Within HSEsol, rhombohedral MgZnO2 (R-3m) (-1% [0001] uniaxial strain) is found to have a calculated VBM–CBM gap of 4.07 eV. In the lab, MgZnO2 (alloy, P63mc) shows a band gap of 4.5 eV (film). Within DFT (PBEsol), orthorhombic HfTi3O8 (Pmmm) (+0.8% [010] uniaxial strain) is found to have a calculated VBM–CBM gap of 1.81 eV. Within DFT (PBEsol), tetragonal InAl2PAs2 (I-4m2) is found to have a calculated VBM–CBM gap of 1.18 eV. PbAl2ZrO6 (R32) was studied in DFT (PBEsol), where its calculated VBM–CBM gap equals 2.14 eV. Within DFT-LDA, rhombohedral CdMnO2 (R-3m) (under 10 GPa pressure) is found to have a calculated VBM–CBM gap of 0.00 eV. HfWO5 (C2) (at 8 GPa) was studied in PBE0@PBE, where its calculated VBM–CBM gap equals 5.11 eV. Within DFT (PBEsol), tetragonal GaAl2P3 (I-4m2) (+2% (100) biaxial strain) is found to have a calculated VBM–CBM gap of 1.32 eV. Within DFT-LDA, cubic LaPdSn (F-43m) is found to have a calculated VBM–CBM gap of 0.00 eV. RuZr2N3 (P-3m1) (on the lattice of TiZr2N3) was studied in LAK, where its calculated VBM–CBM gap equals 0.00 eV. tetragonal BaCuHfO4 (I4mm) was studied in PBE+U, where its calculated VBM–CBM gap equals 0.00 eV. 3R-MoSSe (R3m) was studied in PBE0@PBE, where its calculated VBM–CBM gap equals 1.76 eV. Experimentally, MoSSe (P3m1) has an optical gap of 1.78 eV (film, 1 layer, 0 K, photoluminescence of the neutral exciton). Within HSEsol, rhombohedral ErTlSeTe (R3m) is found to have a calculated VBM–CBM gap of 0.00 eV.